Relaxed structures from a DFT study of Ta on Cd's site in CdTe (F-43m)

They can include metastable forms and reference structures, such as a clean host or a free molecule. Learned potentials proposed many of the starting structures, and made any amorphous part.

A periodic cell (Cd26TaTe27, charge +3), relaxed in r2SCAN+rVV10:
54
Lattice="9.7754 0 -9.7754 0 9.7754 -9.7754 9.7754 9.7754 0" pbc="T T T"
Te 11.261 11.274 -18.07
Te 17.995 18.006 -17.995
Te 14.673 14.667 -17.895
Te 14.665 11.448 -14.661
Te 11.434 14.665 -14.656
Te 17.899 14.664 -14.667
Te 14.665 17.905 -14.664
Te 11.4 8.156 -14.634
Te 8.166 11.381 -14.631
Cd 6.532 6.543 -13.017
Cd 9.781 9.772 -12.984
Cd 13.01 13.023 -13
Te 11.389 4.912 -11.389
Te 8.143 8.14 -11.407
Te 14.636 8.155 -11.398
Te 4.918 11.383 -11.38
Te 11.401 11.398 -11.402
Te 8.162 14.63 -11.39
Te 14.655 14.668 -11.424
Te 18.049 11.29 -11.271
Te 11.338 18.009 -11.326
Cd 9.776 6.572 -9.776
Cd 6.566 9.772 -9.769
Cd 12.984 9.771 -9.78
Cd 9.775 12.992 -9.774
Ta 9.766 19.494 -9.785
Cd 6.429 3.347 -9.669
Cd 3.324 6.464 -9.671
Te 8.158 4.913 -8.165
Te 14.63 11.38 -8.169
Te 11.386 14.632 -8.162
Te 11.404 8.139 -8.145
Te 4.916 8.159 -8.148
Te 8.148 11.397 -8.147
Cd 9.768 9.768 -6.562
Cd 3.262 3.27 -6.514
Cd 6.502 6.507 -6.496
Cd 13.022 6.547 -6.532
Cd 6.549 13.024 -6.542
Cd 6.442 0.112 -6.443
Cd 9.658 3.362 -6.42
Cd 0.096 6.461 -6.447
Cd 3.334 9.695 -6.438
Te 4.886 4.865 -4.889
Te 8.154 8.151 -4.91
Te 11.382 11.381 -4.922
Cd 3.339 0.117 -3.337
Cd 0.11 3.348 -3.344
Cd 6.513 3.27 -3.26
Cd 3.28 6.506 -3.273
Cd 9.689 6.461 -3.316
Cd 6.445 9.693 -3.33
Cd 3.349 3.356 -0.106
Cd 6.457 6.463 -0.095

A periodic cell (Cd26TaTe27, charge +1, atomic moments summing to 1.3 μB), relaxed in r2SCAN+rVV10 with forces of up to 0.13 eV/Å left:
54
Lattice="9.7754 0 -9.7754 0 9.7754 -9.7754 9.7754 9.7754 0" pbc="T T T"
Te 11.344 11.346 -17.984
Te 17.953 17.947 -17.956
Te 14.661 14.653 -17.915
Te 11.403 8.152 -14.654
Te 8.152 11.399 -14.656
Te 14.665 11.419 -14.662
Te 11.413 14.65 -14.667
Te 17.915 14.655 -14.659
Te 14.662 17.919 -14.664
Cd 6.519 6.528 -13.03
Cd 9.775 9.785 -13.015
Cd 13.027 13.035 -13.019
Te 11.398 4.899 -11.399
Te 8.14 8.143 -11.408
Te 14.654 8.148 -11.404
Te 4.896 11.4 -11.398
Te 11.402 11.4 -11.401
Te 8.15 14.652 -11.401
Te 14.664 14.657 -11.408
Te 11.373 17.948 -11.37
Te 17.977 11.35 -11.347
Cd 9.774 6.551 -9.774
Cd 6.532 9.784 -9.773
Cd 13.02 9.782 -9.772
Cd 9.777 13.03 -9.772
Ta 9.772 19.511 -9.778
Cd 6.504 3.283 -9.741
Cd 3.283 6.506 -9.738
Te 8.15 4.897 -8.152
Te 14.654 11.398 -8.152
Te 11.407 8.141 -8.142
Te 4.896 8.151 -8.144
Te 8.149 11.398 -8.148
Te 11.399 14.654 -8.148
Cd 6.501 0.04 -6.498
Cd 3.262 3.27 -6.513
Cd 9.742 3.283 -6.504
Cd 0.032 6.506 -6.488
Cd 6.513 6.52 -6.51
Cd 13.033 6.528 -6.519
Cd 3.277 9.761 -6.495
Cd 9.777 9.78 -6.527
Cd 6.532 13.036 -6.527
Te 4.887 4.884 -4.888
Te 8.147 8.146 -4.894
Te 11.398 11.397 -4.895
Cd 3.28 0.041 -3.274
Cd 0.035 3.283 -3.27
Cd 6.515 3.271 -3.261
Cd 3.264 6.52 -3.264
Cd 9.749 6.499 -3.283
Cd 6.501 9.757 -3.275
Cd 3.272 3.285 -0.032
Cd 6.493 6.503 -0.031

A periodic cell (Cd26TaTe27, charge -1), relaxed in r2SCAN+rVV10:
54
Lattice="9.7754 0 -9.7754 0 9.7754 -9.7754 9.7754 9.7754 0" pbc="T T T"
Cd 13.005 13.006 -19.529
Cd 16.305 16.298 -19.533
Te 11.315 11.314 -18.004
Te 17.997 17.979 -18.033
Te 14.651 14.647 -17.929
Cd 13.015 9.786 -16.315
Cd 9.79 13.012 -16.317
Cd 16.295 13.053 -16.296
Cd 13.051 16.297 -16.281
Cd 19.507 16.312 -16.331
Cd 16.324 19.5 -16.333
Te 11.39 8.136 -14.68
Te 8.133 11.388 -14.676
Te 14.65 11.416 -14.678
Te 11.405 14.647 -14.678
Te 17.923 14.656 -14.663
Te 14.66 17.942 -14.66
Cd 13.015 6.52 -13.049
Cd 9.769 9.78 -13.044
Cd 19.523 13.012 -13.014
Cd 13.034 13.051 -13.03
Cd 9.791 16.295 -13.029
Cd 16.278 16.293 -13.044
Cd 12.988 19.499 -12.994
Te 11.403 4.877 -11.414
Te 8.143 8.132 -11.409
Te 14.65 8.124 -11.415
Te 17.963 11.31 -11.366
Te 4.873 11.388 -11.415
Te 11.401 11.395 -11.406
Te 8.131 14.643 -11.42
Te 14.661 14.655 -11.398
Te 11.273 17.984 -11.328
Cd 9.777 6.51 -9.774
Cd 6.508 9.78 -9.782
Cd 13.043 9.779 -9.774
Ta 19.518 9.767 -9.795
Cd 16.315 13.01 -9.806
Cd 9.772 13.052 -9.778
Cd 12.985 16.317 -9.829
Te 4.869 8.133 -8.166
Te 8.134 4.88 -8.148
Te 11.405 8.135 -8.144
Te 8.144 11.395 -8.15
Te 14.668 11.393 -8.146
Te 11.403 14.653 -8.147
Cd 6.497 6.522 -6.537
Cd 9.776 9.781 -6.507
Cd 13.029 13.023 -6.523
Te 4.878 4.876 -4.896
Te 8.134 8.125 -4.904
Te 11.406 11.393 -4.882
Cd 6.505 3.245 -3.268
Cd 6.5 9.763 -3.276

A periodic cell (Cd26TaTe27, charge -1, atomic moments summing to 1.2 μB), relaxed in r2SCAN+rVV10 with forces of up to 0.13 eV/Å left:
54
Lattice="9.7754 0 -9.7754 0 9.7754 -9.7754 9.7754 9.7754 0" pbc="T T T"
Cd 16.297 16.3 -19.543
Te 18.018 17.991 -18.041
Te 11.432 11.365 -17.882
Te 14.659 14.661 -17.914
Cd 9.764 13.043 -16.267
Cd 16.292 13.045 -16.29
Cd 13.043 16.302 -16.287
Cd 19.532 16.316 -16.302
Cd 16.326 19.527 -16.33
Te 11.394 8.132 -14.654
Te 8.136 11.385 -14.664
Te 14.66 11.426 -14.667
Te 11.418 14.656 -14.671
Te 17.918 14.662 -14.657
Te 14.663 17.94 -14.663
Cd 13.029 6.515 -13.023
Cd 9.781 9.787 -13.026
Cd 13.038 13.043 -13.031
Cd 9.79 16.295 -13.038
Cd 16.285 16.3 -13.038
Cd 13.001 19.53 -12.998
Te 11.394 4.862 -11.401
Te 8.145 8.141 -11.404
Te 14.659 8.135 -11.401
Te 17.922 11.31 -11.41
Te 4.883 11.388 -11.404
Te 11.403 11.408 -11.401
Te 8.145 14.662 -11.41
Te 14.663 14.666 -11.402
Te 11.283 17.992 -11.313
Cd 9.776 6.52 -9.773
Cd 6.524 9.786 -9.766
Cd 13.03 9.78 -9.78
Cd 3.274 13.039 -9.772
Cd 16.289 13.017 -9.794
Cd 9.779 13.059 -9.771
Cd 13.015 16.322 -9.792
Ta 9.805 0.135 -9.747
Te 8.145 4.86 -8.159
Te 4.891 8.134 -8.154
Te 11.403 8.139 -8.145
Te 8.15 11.409 -8.146
Te 14.665 11.39 -8.146
Te 11.409 14.671 -8.138
Cd 3.263 3.264 -6.516
Cd 6.525 6.515 -6.524
Cd 3.307 9.739 -6.463
Cd 9.772 9.782 -6.517
Te 4.888 4.884 -4.887
Te 8.152 8.131 -4.895
Te 11.41 11.391 -4.887
Cd 6.516 3.261 -3.254
Cd 6.473 9.748 -3.307
Cd 9.768 13.022 -3.265

A periodic cell (Cd26TaTe27, charge -1, atomic moments summing to 2.3 μB), relaxed in r2SCAN+rVV10:
54
Lattice="9.7754 0 -9.7754 0 9.7754 -9.7754 9.7754 9.7754 0" pbc="T T T"
Cd 13.034 13.032 -19.528
Cd 16.322 16.303 -19.519
Te 18.038 17.995 -18.043
Te 11.437 11.373 -17.881
Te 14.661 14.665 -17.915
Cd 9.789 13.035 -16.288
Cd 16.298 13.056 -16.289
Cd 13.046 16.301 -16.281
Cd 19.514 16.309 -16.318
Cd 16.342 19.515 -16.342
Te 11.394 8.121 -14.664
Te 8.145 11.388 -14.671
Te 14.667 11.445 -14.659
Te 11.414 14.661 -14.669
Te 17.916 14.667 -14.654
Te 14.665 17.948 -14.661
Cd 13.019 6.513 -13.018
Cd 9.786 9.778 -13.034
Cd 6.516 13.03 -13.032
Cd 19.526 13.023 -13.032
Cd 13.037 13.055 -13.027
Cd 9.81 16.3 -13.01
Cd 16.283 16.298 -13.038
Cd 12.985 19.517 -12.984
Te 11.394 4.851 -11.398
Te 8.144 8.141 -11.403
Te 14.663 8.118 -11.395
Te 17.894 11.349 -11.44
Te 4.876 11.389 -11.403
Te 11.404 11.406 -11.403
Te 8.142 14.656 -11.411
Te 14.665 14.669 -11.404
Te 11.28 17.995 -11.293
Ta 9.782 0.188 -9.769
Cd 9.775 6.512 -9.774
Cd 6.515 9.78 -9.762
Cd 13.038 9.777 -9.782
Cd 16.297 13.017 -9.809
Cd 9.781 13.061 -9.77
Cd 13.001 16.314 -9.806
Te 8.148 4.849 -8.161
Te 4.883 8.124 -8.154
Te 11.404 8.138 -8.145
Te 8.148 11.407 -8.145
Te 14.673 11.388 -8.149
Te 11.413 14.662 -8.136
Cd 3.264 3.254 -6.515
Cd 6.531 6.512 -6.535
Cd 3.3 9.76 -6.47
Cd 9.768 9.777 -6.51
Te 4.888 4.885 -4.887
Te 8.156 8.115 -4.89
Te 11.405 11.389 -4.881
Cd 6.478 9.75 -3.301

A periodic cell (Cd26TaTe27, charge -3), relaxed in r2SCAN+rVV10 with forces of up to 0.11 eV/Å left:
54
Lattice="9.7754 0 -9.7754 0 9.7754 -9.7754 9.7754 9.7754 0" pbc="T T T"
Cd 16.371 16.339 -19.484
Te 18.153 18.073 -18.159
Te 11.414 11.407 -17.917
Te 14.686 14.693 -17.905
Cd 19.472 16.331 -16.382
Cd 16.408 19.389 -16.409
Cd 16.292 13.04 -16.286
Cd 13.081 16.331 -16.257
Cd 9.803 13.051 -16.248
Te 11.375 8.116 -14.686
Te 8.12 11.383 -14.7
Te 14.66 11.409 -14.67
Te 11.432 14.696 -14.651
Te 17.916 14.686 -14.676
Te 14.671 18.014 -14.663
Cd 9.772 9.797 -13.063
Cd 16.257 16.319 -13.075
Cd 13.036 6.548 -13.029
Cd 6.528 13.028 -13.043
Cd 13.051 13.051 -13.039
Cd 9.836 16.333 -12.971
Cd 12.931 19.423 -12.952
Te 11.416 4.859 -11.425
Te 8.15 8.134 -11.415
Te 14.685 8.131 -11.385
Te 4.864 11.392 -11.443
Te 11.408 11.4 -11.409
Te 17.965 11.355 -11.39
Te 8.139 14.661 -11.418
Te 14.66 14.691 -11.408
Te 11.188 18.078 -11.221
Cd 12.942 16.343 -9.87
Ta 9.815 0.21 -9.769
Cd 9.788 6.494 -9.786
Cd 6.499 9.795 -9.799
Cd 13.065 9.8 -9.766
Cd 3.308 13.046 -9.752
Cd 16.277 13.01 -9.832
Cd 9.781 13.067 -9.778
Te 8.145 4.856 -8.162
Te 4.872 8.12 -8.193
Te 11.413 8.136 -8.154
Te 8.15 11.395 -8.156
Te 14.706 11.387 -8.125
Te 11.423 14.663 -8.145
Cd 3.288 3.267 -6.534
Cd 6.538 6.544 -6.548
Cd 3.275 9.746 -6.508
Cd 9.8 9.797 -6.501
Te 4.903 4.905 -4.896
Te 8.176 8.129 -4.891
Te 11.447 11.405 -4.887
Cd 6.517 9.766 -3.278
Cd 9.748 13.017 -3.297

A periodic cell (Cd26TaTe27, charge -2, atomic moments summing to 0.7 μB), relaxed in r2SCAN+rVV10 with forces of up to 0.16 eV/Å left:
54
Lattice="9.7754 0 -9.7754 0 9.7754 -9.7754 9.7754 9.7754 0" pbc="T T T"
Te 18.129 17.988 -18.152
Te 11.404 11.403 -17.881
Te 14.642 14.665 -17.911
Cd 16.408 19.381 -16.409
Cd 16.275 13.037 -16.296
Cd 13.069 16.328 -16.261
Cd 9.755 13.06 -16.233
Te 11.373 8.114 -14.671
Te 8.107 11.368 -14.698
Te 14.647 11.406 -14.675
Te 11.427 14.68 -14.662
Te 17.895 14.679 -14.675
Te 14.662 18.001 -14.663
Cd 9.762 9.795 -13.053
Cd 16.253 16.321 -13.065
Cd 13.021 6.518 -13.022
Cd 13.041 13.041 -13.036
Cd 9.781 16.29 -13.014
Cd 12.898 19.383 -12.936
Te 11.393 4.851 -11.405
Te 8.138 8.136 -11.413
Te 14.669 8.116 -11.386
Te 4.84 11.36 -11.448
Te 11.402 11.392 -11.407
Te 17.928 11.359 -11.442
Te 8.117 14.632 -11.432
Te 14.669 14.666 -11.412
Te 11.156 17.99 -11.216
Ta 9.785 0.211 -9.766
Cd 9.774 6.514 -9.778
Cd 6.489 9.79 -9.793
Cd 13.052 9.787 -9.768
Cd 3.286 13.015 -9.776
Cd 9.763 13.046 -9.785
Cd 16.269 12.995 -9.802
Cd 12.957 16.297 -9.845
Cd 6.554 16.282 -9.738
Te 8.138 4.851 -8.17
Te 4.856 8.113 -8.193
Te 8.133 11.389 -8.154
Te 11.403 8.137 -8.146
Te 14.694 11.367 -8.121
Te 11.405 14.639 -8.144
Cd 6.504 6.513 -6.554
Cd 9.735 16.301 -6.571
Cd 3.277 9.73 -6.496
Cd 9.772 9.784 -6.506
Cd 13.033 13.008 -6.524
Te 4.874 4.882 -4.899
Te 8.141 8.111 -4.905
Te 11.422 11.371 -4.873
Cd 6.492 3.229 -3.275
Cd 6.48 9.74 -3.298
Cd 9.77 13.04 -3.316

A periodic cell (Cd26TaTe27, atomic moments summing to 1.8 μB), relaxed in r2SCAN+rVV10 with forces of up to 0.13 eV/Å left:
54
Lattice="9.7754 0 -9.7754 0 9.7754 -9.7754 9.7754 9.7754 0" pbc="T T T"
Te 17.998 17.972 -18.016
Te 11.427 11.357 -17.892
Te 14.659 14.657 -17.914
Cd 9.767 6.536 -16.295
Cd 16.32 19.539 -16.317
Te 11.399 8.135 -14.653
Te 8.142 11.393 -14.664
Te 14.66 11.426 -14.665
Te 11.415 14.657 -14.669
Te 17.919 14.659 -14.658
Te 14.664 17.934 -14.663
Cd 6.512 6.528 -13.036
Cd 13.032 6.515 -13.026
Cd 9.78 9.788 -13.027
Cd 13.033 13.045 -13.027
Cd 13.01 19.539 -13.009
Te 11.395 4.873 -11.397
Te 8.144 8.143 -11.406
Te 14.657 8.135 -11.403
Te 17.916 11.318 -11.414
Te 4.883 11.393 -11.406
Te 11.404 11.404 -11.401
Te 8.144 14.659 -11.407
Te 14.666 14.661 -11.403
Te 11.309 17.971 -11.332
Ta 9.794 0.1 -9.759
Cd 3.249 6.537 -9.78
Cd 9.775 6.534 -9.772
Cd 16.292 6.523 -9.772
Cd 6.521 9.786 -9.771
Cd 13.034 9.782 -9.776
Cd 9.776 13.047 -9.773
Cd 16.294 13.027 -9.781
Te 8.149 4.871 -8.156
Te 4.893 8.136 -8.151
Te 11.406 8.143 -8.144
Te 8.149 11.402 -8.147
Te 14.666 11.395 -8.146
Te 11.403 14.663 -8.143
Cd 3.26 3.266 -6.516
Cd 9.766 3.27 -6.501
Cd 6.521 6.515 -6.521
Cd 13.042 6.529 -6.511
Cd 3.302 9.745 -6.468
Cd 9.774 9.782 -6.516
Cd 6.524 13.043 -6.519
Te 4.887 4.885 -4.888
Te 8.147 8.133 -4.896
Te 11.405 11.395 -4.886
Cd 0.001 3.256 -3.258
Cd 6.516 3.266 -3.256
Cd 9.779 6.521 -3.263
Cd 6.475 9.749 -3.303
Cd 3.269 3.266 -0.002

A periodic cell (Cd26TaTe27, charge +2, atomic moments summing to 0.7 μB), relaxed in r2SCAN+rVV10 with forces of up to 0.15 eV/Å left:
54
Lattice="9.7754 0 -9.7754 0 9.7754 -9.7754 9.7754 9.7754 0" pbc="T T T"
Te 11.304 11.295 -18.04
Te 17.965 17.994 -18.002
Te 14.661 14.659 -17.911
Te 14.662 11.435 -14.663
Te 11.434 14.668 -14.652
Te 17.897 14.665 -14.67
Te 14.665 17.923 -14.664
Te 11.401 8.155 -14.642
Te 8.169 11.384 -14.64
Cd 6.52 6.541 -13.02
Cd 9.783 9.772 -12.992
Cd 13.023 13.028 -13.002
Te 11.393 4.908 -11.392
Te 8.141 8.141 -11.405
Te 14.64 8.15 -11.404
Te 4.915 11.392 -11.392
Te 11.404 11.397 -11.399
Te 8.161 14.64 -11.394
Te 14.665 14.66 -11.409
Te 18.014 11.302 -11.297
Te 11.37 18 -11.321
Cd 9.775 6.561 -9.775
Cd 6.547 9.774 -9.769
Cd 13.003 9.771 -9.779
Cd 9.774 13.004 -9.774
Ta 9.77 19.505 -9.78
Cd 6.478 3.3 -9.707
Cd 3.298 6.488 -9.707
Te 8.156 4.906 -8.158
Te 14.633 11.39 -8.158
Te 11.386 14.64 -8.158
Te 11.406 8.139 -8.146
Te 4.91 8.151 -8.143
Te 8.146 11.396 -8.149
Cd 9.767 9.768 -6.554
Cd 6.48 0.078 -6.48
Cd 3.252 3.27 -6.51
Cd 0.071 6.485 -6.471
Cd 6.507 6.507 -6.499
Cd 13.033 6.545 -6.528
Cd 3.298 9.73 -6.477
Cd 6.534 13.027 -6.541
Cd 9.694 3.336 -6.446
Te 4.886 4.867 -4.889
Te 8.15 8.151 -4.904
Te 11.38 11.383 -4.913
Cd 3.3 0.08 -3.298
Cd 0.083 3.33 -3.321
Cd 6.523 3.269 -3.265
Cd 3.272 6.508 -3.272
Cd 9.714 6.489 -3.293
Cd 6.478 9.73 -3.297
Cd 3.3 3.304 -0.066
Cd 6.48 6.486 -0.063

A periodic cell (Cd63TaTe64, atomic moments summing to 1.8 μB), relaxed in r2SCAN+rVV10:
128
Lattice="-13.0339 0 13.0339 0 13.0339 13.0339 -13.0339 13.0339 0" pbc="T T T"
Cd -13.043 9.798 3.244
Cd -3.257 6.509 3.253
Cd -6.515 9.772 3.257
Cd -9.727 12.998 3.31
Cd -13.04 16.289 3.267
Te -4.887 4.88 4.886
Te -8.147 8.141 4.887
Te -11.411 11.398 4.894
Te -14.663 14.649 4.884
Cd -3.26 3.256 6.516
Cd -6.518 6.516 6.516
Cd 0.001 6.517 6.517
Cd -16.293 9.777 6.516
Cd -9.776 9.771 6.521
Cd -3.26 9.77 6.51
Cd -13.032 13.037 6.523
Cd -6.518 13.031 6.516
Cd -9.774 16.293 6.525
Te -8.147 4.88 8.147
Te -11.407 8.137 8.15
Te -4.888 8.141 8.147
Te -14.663 11.4 8.147
Te -8.146 11.4 8.145
Te -17.923 14.656 8.146
Te -11.404 14.659 8.15
Te -14.662 17.914 8.145
Cd -3.302 13.005 9.728
Cd -6.52 3.255 9.776
Cd -16.293 6.518 9.775
Cd -9.78 6.509 9.779
Cd -3.259 6.516 9.776
Cd -19.553 9.778 9.777
Cd -13.033 9.777 9.777
Cd -6.522 9.771 9.776
Cd -16.292 13.035 9.777
Cd -9.775 13.033 9.775
Cd -13.034 16.292 9.777
Cd -6.524 16.293 9.775
Cd -9.778 19.552 9.78
Te -11.414 4.867 11.412
Te -14.664 8.142 11.405
Te -8.151 8.136 11.407
Te -17.922 11.401 11.406
Te -11.405 11.401 11.406
Te -4.893 11.398 11.406
Te -21.186 14.649 11.406
Te -14.663 14.658 11.406
Te -8.149 14.659 11.405
Te -17.924 17.914 11.406
Te -11.407 17.917 11.407
Te -14.662 21.179 11.404
Cd -13.035 6.521 13.035
Cd -16.292 9.777 13.035
Cd -9.776 9.777 13.033
Cd -3.248 9.789 13.034
Cd -19.547 13.037 13.037
Cd -13.034 13.034 13.034
Cd -6.521 13.035 13.03
Cd -22.804 16.286 13.033
Cd -16.291 16.292 13.034
Cd -9.778 16.292 13.033
Cd -3.256 16.273 13.027
Cd -19.55 19.55 13.036
Cd -13.033 19.556 13.036
Cd -6.519 19.551 13.029
Ta -13.011 0.115 13.056
Te -14.565 24.516 14.557
Te -14.658 4.866 14.652
Te -17.919 8.137 14.66
Te -11.405 8.141 14.664
Te -21.178 11.398 14.658
Te -14.662 11.401 14.663
Te -8.146 11.4 14.662
Te -24.419 14.6 14.688
Te -4.884 14.649 14.66
Te -17.919 14.659 14.664
Te -11.405 14.658 14.663
Te -21.185 17.908 14.666
Te -14.662 17.916 14.661
Te -8.145 17.915 14.662
Te -17.914 21.184 14.662
Te -11.408 21.186 14.665
Cd -9.776 6.519 16.292
Cd -13.035 9.777 16.292
Cd -6.516 9.779 16.292
Cd -16.293 13.033 16.293
Cd -9.777 13.035 16.29
Cd -19.543 16.293 16.294
Cd -13.035 16.292 16.29
Cd -6.515 16.289 16.29
Cd -16.29 19.55 16.29
Cd -9.779 19.552 16.289
Cd -16.262 26.052 16.259
Te -14.662 8.136 17.915
Te -17.923 11.4 17.921
Te -11.404 11.4 17.921
Te -21.169 14.674 17.933
Te -14.663 14.659 17.919
Te -8.146 14.656 17.921
Te -24.435 17.908 17.917
Te -17.919 17.924 17.921
Te -11.406 17.915 17.923
Te -21.179 21.177 17.92
Te -14.663 21.185 17.911
Te -17.906 24.444 17.907
Cd -9.775 9.778 19.55
Cd -13.037 13.035 19.546
Cd -6.518 13.031 19.55
Cd -16.293 16.293 19.544
Cd -13.038 19.55 19.55
Cd -9.777 16.29 19.551
Cd -19.552 19.553 19.552
Te -14.661 11.396 21.17
Te -11.406 14.649 21.182
Te -17.933 14.674 21.169
Te -21.182 17.925 21.184
Te -14.665 17.905 21.189
Te -24.439 21.184 21.186
Te -17.923 21.178 21.182
Te -21.195 24.443 21.195
Cd -13.032 9.789 22.816
Cd -13.036 16.277 22.808
Cd -22.841 26.052 22.838
Te -14.658 14.574 24.437
Te -17.912 17.905 24.437
Te -21.194 21.19 24.443
Te -24.546 24.517 24.534
Cd -22.832 22.833 26.063

A periodic cell (Cd63TaTe64, charge +3), relaxed in r2SCAN+rVV10:
128
Lattice="-13.0339 0 13.0339 0 13.0339 13.0339 -13.0339 13.0339 0" pbc="T T T"
Cd -6.519 6.524 0.005
Cd -3.348 3.349 0.103
Cd -9.698 9.706 0.098
Cd -3.338 0.105 3.339
Cd -6.539 3.278 3.274
Cd -9.76 6.499 3.274
Cd -3.277 6.541 3.277
Cd -12.938 9.702 3.338
Cd -6.498 9.76 3.28
Cd -9.692 12.945 3.344
Cd -0.107 3.357 3.354
Te -4.882 4.881 4.885
Te -8.147 8.144 4.889
Te -11.416 11.422 4.918
Te -14.644 14.648 4.922
Cd -6.515 0.011 6.517
Cd -9.76 3.276 6.494
Cd -3.272 3.276 6.54
Cd -13.028 6.523 6.517
Cd -6.516 6.51 6.518
Cd -0.003 6.525 6.522
Cd -16.286 9.787 6.542
Cd -9.755 9.76 6.537
Cd -3.278 9.759 6.5
Cd -6.517 13.037 6.517
Cd -9.781 16.294 6.547
Cd -13.027 13.034 6.592
Te -4.887 8.143 8.148
Te -11.414 8.152 8.149
Te -8.146 11.419 8.147
Te -14.649 17.923 8.148
Te -8.149 4.881 8.15
Te -14.666 11.404 8.164
Te -17.918 14.654 8.151
Te -11.398 14.672 8.166
Cd -9.689 0.108 9.692
Cd -12.928 3.351 9.685
Cd -0.093 9.704 9.702
Cd -3.343 12.943 9.69
Cd -6.494 3.277 9.763
Cd -16.288 6.549 9.78
Cd -9.756 6.54 9.758
Cd -3.273 6.498 9.761
Cd -19.527 9.789 9.784
Cd -13.023 9.789 9.785
Cd -6.535 9.76 9.756
Cd -16.281 13.047 9.787
Cd -9.783 13.026 9.784
Cd -13.044 16.287 9.787
Cd -6.545 16.294 9.782
Cd -9.782 19.535 9.786
Te -11.419 4.925 11.421
Te -14.668 8.168 11.4
Te -8.146 8.151 11.416
Te -17.903 11.404 11.402
Te -11.408 11.412 11.41
Te -4.917 11.421 11.416
Te -21.145 14.649 11.425
Te -14.657 14.662 11.411
Te -8.164 14.672 11.399
Te -17.919 17.924 11.418
Te -11.4 17.91 11.402
Te -14.647 21.152 11.419
Cd -9.683 3.353 12.931
Cd -3.333 9.702 12.938
Ta -13.032 0.003 13.036
Cd -6.513 6.524 13.031
Cd -13.033 6.597 13.034
Cd -16.283 9.789 13.046
Cd -9.783 9.788 13.023
Cd -19.475 13.035 13.043
Cd -13.034 13.036 13.034
Cd -6.59 13.034 13.027
Cd -16.281 16.287 13.025
Cd -9.786 16.286 13.044
Cd -13.032 19.486 13.036
Te -14.648 4.925 14.647
Te -24.55 14.556 14.555
Te -4.922 14.649 14.646
Te -14.556 24.545 14.558
Te -17.921 8.153 14.654
Te -11.399 8.168 14.669
Te -21.149 11.423 14.654
Te -14.657 11.412 14.661
Te -8.163 11.404 14.667
Te -17.901 14.674 14.672
Te -11.41 14.661 14.659
Te -21.185 17.922 14.686
Te -14.666 17.909 14.668
Te -8.148 17.923 14.65
Te -17.912 21.195 14.682
Te -11.419 21.155 14.65
Cd -9.778 6.551 16.289
Cd -13.044 9.787 16.286
Cd -6.539 9.789 16.286
Cd -16.283 13.025 16.285
Cd -9.786 13.047 16.282
Cd -19.522 16.295 16.289
Cd -13.024 16.286 16.283
Cd -16.283 19.534 16.285
Te -14.653 8.151 17.922
Te -17.921 11.419 17.924
Te -11.4 11.404 17.905
Te -21.186 14.692 17.917
Te -14.669 14.671 17.905
Te -8.148 14.653 17.919
Te -24.416 17.922 17.917
Te -17.922 17.935 17.925
Te -11.418 17.923 17.92
Te -21.173 21.186 17.926
Te -14.68 21.194 17.916
Te -17.913 24.427 17.915
Cd -9.78 9.788 19.527
Cd -13.041 13.033 19.479
Cd -16.286 16.294 19.523
Cd -19.55 19.558 19.552
Te -11.423 14.649 21.146
Te -14.651 11.42 21.152
Te -17.915 14.691 21.186
Te -21.178 17.934 21.18
Te -14.683 17.92 21.187
Te -24.419 21.196 21.19
Te -17.926 21.186 21.178
Te -21.185 24.427 21.186
Te -17.915 17.921 24.419
Te -21.188 21.196 24.423
Te -14.553 14.555 24.547
Te -24.541 24.549 24.544
